Calculated properties

Formula & Symmetry & System & experiment & Method & Remark & Result \\
\hline
CuAg3Cd2Si2Te8 & C2 & - & - & r2SCAN meta-GGA & - & mean electron effective mass 0.09 electron masses \\
Ba$_2$CaAu & R3m & - & - & r2SCAN meta-GGA & - & density of states within about 0.2 eV of the Fermi level 1.169 states/eV per atom; mean Fermi velocity 2.225 10⁵ m/s \\
davemaoite (CaSiO$_3$) & Pm-3m & iridium dopant on a calcium site (Ir$_\text{Ca}$), 1-in-7 replacement & - & DFT (PBEsol) & - & theoretical widest gap near the Fermi level 1.516 eV; theoretical gap between filled and empty levels 0.561 eV \\
Ba$_2$La$_2$NiTe$_2$O$_{12}$ & R-3 & neutral lanthanum antisite on the tellurium site (La$_\text{Te}$), 38-site supercell & - & DFT (PBEsol) & doubtful: the result may have an error that comes from the set-up or the analysis & theoretical widest gap near the Fermi level 0.267 eV \\
(110)-oriented rocksalt GaTe surface & Fm-3m & 10.2 Å thick & - & TASK & - & work function 4.47 eV \\
Sc$_3$FeSi$_3$ & C2/m & tantalum dopant on a scandium site (Ta$_\text{Sc}$) (10-fold site), 1-in-18 replacement & - & optB88-vdW & doubtful: it includes the strain energy of another functional's geometry & substitution energy 0.87 eV \\
Li2ScMnSe4 & P2/m & neutral Se vacancy (next to 3 Li, 2 Mn and 1 Sc), 32-atom cell & - & r2SCAN meta-GGA & - & density of states within about 0.4 eV of the Fermi level 0.144 states/eV per atom; spin polarisation near the Fermi level 99.37 %; net spin moment of the cell 18 μB; largest spin moment on one atom 4.442 μB \\
(010)-oriented PtCu$_2$Al surface & C2/m & 6.9 Å thick & - & r2SCAN meta-GGA & - & theoretical band gap 0.00 eV \\
ScGa3Al2N6 & R3 & neutral Ga interstitial, 48-atom cell & - & r2SCAN meta-GGA & - & net spin moment of the cell 0.926 μB; largest spin moment on one atom 0.068 μB \\
Ir$_3$Zn & I4/mmm & gallium dopant on a zinc site (Ga$_\text{Zn}$), 1-in-8 replacement & - & r2SCAN meta-GGA & - & substitution energy -0.36 eV \\
HfNb$_4$MoN$_6$ & R3 & - & - & HSE06 hybrid DFT & - & density of states within about 0.4 eV of the Fermi level 0.125 states/eV per atom \\
Ag$_5$In$_3$ & Cmmm & - & - & r2SCAN+SOC & - & density of states within about 0.4 eV of the Fermi level 0.299 states/eV per atom \\
Li$_2$O & Fm-3m & tin dopant on a lithium site (Sn$_\text{Li}$), 6.25% Sn-doped & - & DFT (PBEsol) & - & net spin moment of the cell 0.969 μB; largest spin moment on one atom 0.136 μB \\
CdZn4S5 & Imm2 & - & CdZn4S5 (alloy, F-43m): band gap = 3.25 eV (film, 190 nm, optical absorption) & r2SCAN meta-GGA & - & theoretical smallest direct gap 2.314 eV \\
Sr2RuGaN & P4/mmm & neutral N-on-Ga antisite, 30-atom cell & - & r2SCAN meta-GGA & - & mean outward shift of the defect site's first shell of neighbours -0.266 Å; largest shift of a host atom 0.267 Å \\
orthorhombic MgSiN2 & Pna21 & - & band gap = 5.6 eV (wurtzite-type superstructure, orthorhombic, powder, X-ray absorption and emission spectroscopy) & HISS & - & theoretical widest gap near the Fermi level 6.518 eV; theoretical gap between filled and empty levels 6.518 eV \\
InAl5N3P3 & P3m1 & C substituting for N (site 1 of 3), 1 in 12 & - & DFT (PBEsol) & - & lattice constant a 3.515 Å; lattice constant c 17.42 Å; mean distance from the doped site to its 4 nearest neighbours 2.038 Å; change in volume per atom 0.046 % \\
Ba$_2$IrAgC & P4/mmm & neutral iridium antisite on the silver site (Ir$_\text{Ag}$), vs. pure elements, 30 atoms/cell & - & r2SCAN+rVV10 & doubtful: it includes the strain energy of another functional's geometry & formation energy 1.18 eV \\
KInS2 & Pna21 & - & - & r2SCAN meta-GGA & - & lattice constant a 6.537 Å; lattice constant b 10.70 Å; lattice constant c 6.539 Å; density 3.168 g/cm³; mean distance to the nearest neighbour 2.622 Å; mean distance from In to its 4 nearest neighbours 2.479 Å \\
RbFe$_2$Te$_3$ & Cmcm & neutral rubidium vacancy (V$_\text{Rb}$), 24-site supercell & - & DFT (PBEsol) & - & density of states within about 0.4 eV of the Fermi level 0.690 states/eV per atom; net spin moment of the cell 0.001 μB; largest spin moment on one atom 2.240 μB \\
Pt2Au13 & P-1 & neutral Au vacancy (site 6 of 7), 30-atom cell & - & r2SCAN meta-GGA & - & mean outward shift of the defect site's first shell of neighbours -0.058 Å; largest shift of a host atom 0.128 Å \\
FeGa$_2$Se$_4$ & I-42m & - & - & HSE06 hybrid DFT & - & net magnetic moment 0.57 μB per atom \\
(010)-oriented Ba$_3$Ag$_2$Sn$_2$ surface & C2/m & 7.4 Å thick & - & HSE06 hybrid DFT & - & density of states within about 0.2 eV of the Fermi level 0.553 states/eV per atom \\
La2CoRhO6 & R-3 & - & - & r2SCAN meta-GGA & - & formation energy -2.44 eV per atom \\
BiCrS$_3$ & P-1 & tin dopant on a bismuth site (Sn$_\text{Bi}$), 1-in-6 replacement & - & r2SCAN meta-GGA & doubtful: it includes the strain energy of another functional's geometry & substitution energy -0.13 eV \\
B2 PdIn & - & ruthenium dopant on an indium site (Ru$_\text{In}$), 1-in-16 replacement & - & MVS & - & density of states within about 0.4 eV of the Fermi level 0.413 states/eV per atom \\
(10-11)-oriented MgZn$_2$N$_2$ surface & P-3m1 & 10.2 Å thick & - & HSE06 hybrid DFT & - & theoretical smallest direct gap 1.216 eV \\
Li2TlAsSe3S & Cm & - & - & SCAN0 & - & volume 24.6 Å³ per atom \\
HfGe$_5$N$_8$ & R-3m & oxygen dopant on a nitrogen site (O$_\text{N}$) (next to 4 Ge), 1-in-16 replacement & - & r2SCAN+D3(BJ) & - & theoretical widest gap near the Fermi level 0.996 eV; theoretical gap between filled and empty levels 0.000 eV \\
(010)-oriented NaAuSe$_2$ surface & P2$_1$/c & 12.5 Å thick & - & r2SCAN meta-GGA & - & ionization potential 5.01 eV \\
(010)-oriented ordered Mg$_{0.5}$Cd$_{0.5}$S surface & Pmc2$_1$ & 14.1 Å thick & - & BEEF-vdW & - & ionization potential 6.62 eV \\
phi-Mn$_3$Al$_{10}$ & - & zinc dopant on a manganese site (Zn$_\text{Mn}$), 1-in-6 replacement & - & r2SCAN meta-GGA & doubtful & net spin moment of the cell 8.408 μB \\